DFT results

At the PET-OMAD-S (machine-learned potential) level, Cr4Fe2AlGa in Pmmn (-3% biaxial strain in the (010) plane) shows a V/N of 11 Å^3/atom.
According to DFT (LDA), antimony(III) telluride (Sb2Te3) in R-3c (uniaxial strain ε = +2% along [1-100]) has a V/N of 34 Å^3/atom. In experiments on unstrained Sb2Te3 (R-3m), the volume is 31.97 Å³/atom (302 K, diffraction).